Simulation summary

| Crystal | Symmetry | Case | Functional | Remark | Result | expt. |
|---|---|---|---|---|---|---|
| monoclinic LuInCl2Br4 | C2 | - | HSE06+D3 | - | computed bandgap 4.05 eV | - |
| monoclinic Au8InSn2 | C2/m | - | rev-vdW-DF2 | - | density of states within about 0.4 eV of the Fermi energy 0.338 states/eV per atom | - |
| rhombohedral SnSb2Te4 | R-3m | at 6 GPa | r²SCAN+rVV10 | - | length of lattice vector a 4.206 angstrom; unit-cell parameter c 39.81 angstrom; crystallographic density D_x 7.129 g/cm^3; average distance from each atom to its closest neighbor 2.990 angstrom; smallest first-neighbour distance of tin 3.040 angstrom; first-shell Sn bond distance (max.) 3.040 angstrom | SnSb2Te4 (hR7, R-3m) at ambient pressure: a = 4.31, c = 41.7 Å (electron diffraction); SnSb2Te4 (trigonal, R-3m) at ambient pressure: density 6.493 g/cm³ (calculated from lattice parameters) |
| Ni3Cu | I4/mmm | - | MACE-MPA-0 (machine-learned potential) | - | E_f 0.04 eV per atom | - |
| tetragonal ordered K0.5Li0.5Sn2Cl5 | I422 | at 3 GPa | r²SCAN | - | hole eff. mass (directional harmonic avg.) 1.013 m_0 | - |
| cubic MnPtCoAl | F-43m | - | HSE06 | - | c44 113.2 GPa; largest on-site spin moment 3.971 μ_B; Poisson's ratio from the Hill-averaged bulk and shear moduli 0.276; speed of sound (longitudinal, polycrystalline) 5.026 km s⁻¹; polycrystalline transverse sound velocity 2.795 km s⁻¹; θ_D from elastic constants 388.0 K | - |
| orthorhombic ZrSPo | Pnma | - | HISS | - | computed bandgap 0.00 eV | - |
| trigonal SrPbMgH6 | P3m1 | - | LAK | - | cell volume per atom 12.9 Å^3/atom | - |
| Mg4CdTe5 | P3m1 | - | GGA-PBEsol | - | E_f -0.73 eV per atom | - |
| hexagonal Y3Ni2Cu3 | P-62m | - | MACE-MPA-0 (machine-learned potential) | - | Hill shear modulus 28.21 GPa; VRH-averaged elastic modulus E 74.79 GPa; c11 103.6 GPa; c12 49.05 GPa; c13 60.23 GPa; c33 98.17 GPa | - |
| MnNiGa | P63/mmc | - | HISS | - | computed bandgap 0.00 eV | - |
| orthorhombic WTi3O8 | Immm | +2.4% biaxial strain in the (001) plane | MACE-MPA-0 (machine-learned potential) | - | cell volume per atom 11.5 Å^3/atom | - |
| Nb2W3TiC6 | P4mm | - | PET-OMat-S (machine-learned potential) | - | bulk modulus 311 GPa | - |
| hexagonal HfCo6Ge6 | P6/mmm | - | LDA (VWN) | - | density of states within about 0.4 eV of the Fermi energy 0.715 states/eV per atom | - |
| tetragonal Mg2Pb2SnSe5 | I4/mmm | - | PET-OMAD-S (machine-learned potential) | without LO-TO splitting | highest-frequency Γ mode without LO–TO splitting 237 cm^-1 | - |
| UAsTe | P4/nmm | - | GGA-PBEsol | - | polycrystalline transverse sound velocity 1.958 km s⁻¹; θ_D from elastic constants 226.1 K | - |
| rhombohedral ordered In0.5Ga0.5Se0.25Te0.75 | R3m | - | GGA-PBEsol | - | cell volume per atom 25.7 Å^3/atom | - |
| monoclinic Ag2HgSiSeTe3 | Cm | - | r²SCAN | - | bulk modulus 35 GPa | - |
| HfSSe | - | sheet, on the lattice of TaSSe | GGA-PBEsol | - | CBM depth below vacuum 5.65 eV | - |
| HgInGa4Se8 | P-42m | +1% biaxial strain in the (001) plane | CHGNet 0.3.0 (machine-learned potential) | - | cell volume per atom 27.5 Å^3/atom | - |
| orthorhombic Ti2Ru7 | Fmmm | +1.5% uniaxial strain along [001], other dimensions held | CHGNet 0.3.0 (machine-learned potential) | - | energy relative to the unstrained structure 3.024 meV/atom; σ (uniaxial, tension positive) 4.343 GPa | - |
| tetragonal CsNa2SbSe4 | I-42m | -0.8% uniaxial strain along [100] | HSE06 | - | cell volume per atom 34.3 Å^3/atom | - |
| Ti2Cu3 | P4/nmm | +2.25% shear strain between [100] and [001] | GGA-PBEsol | - | density of states within about 0.2 eV of the Fermi energy 0.485 states/eV per atom; near-E_F spin polarization -4.47 %; largest on-site spin moment 0.237 μ_B; energy relative to the unstrained structure 1.882 meV/atom; shear stress τ 2.006 GPa | - |
| tetragonal CaInAlSe4 | I-4 | - | SevenNet-0 (machine-learned potential) | doubtful: it relaxed to a cell whose proportions differ from the given one's by over 8% | bulk modulus 21 GPa | - |
| H4CdO2F2 | C2/m | - | r²SCAN+rVV10 | - | crystallographic density D_x 3.640 g/cm^3; average distance from each atom to its closest neighbor 1.270 angstrom; length of lattice vector a 6.394 angstrom; cell length b 7.953 angstrom; unit-cell parameter c 3.420 angstrom; β (conventional cell) 102.0 ° | - |
| tetragonal ordered Si0.5Ge0.5 | I-4 | - | r²SCAN | doubtful | CBM effective mass 0.26 m_0 | - |
| hexagonal RhRu6Pt | P-6m2 | on the lattice of RhCo6Pt | r²SCAN | - | bulk modulus 636 GPa | - |
| CaCrIrGe2 | I-4m2 | - | LDA | - | bulk modulus 119 GPa | - |
| C16H2Br2F10N4 | P-1 | at 2 GPa | HSE06+D3 | - | cell volume per atom 11.2 Å^3/atom | C16H2Br2F10N4 (P-1) at ambient pressure: volume 12.45 Å³/atom (100 K, diffraction) |
| tetragonal ordered NiGe0.5Si0.5 | P4/nmm | +3% biaxial strain in the (001) plane, other dimensions held | TASK | doubtful | density of states within about 0.2 eV of the Fermi energy 0.290 states/eV per atom | - |
| Ca6Al2O | Fm-3m | - | HSE06 | - | computed bandgap 0.00 eV | - |
| monoclinic Pb3SnTe4 | C2/m | -0.5% biaxial strain in the (001) plane | MS2 | - | hole eff. mass (directional harmonic avg.) 0.092 m_0 | - |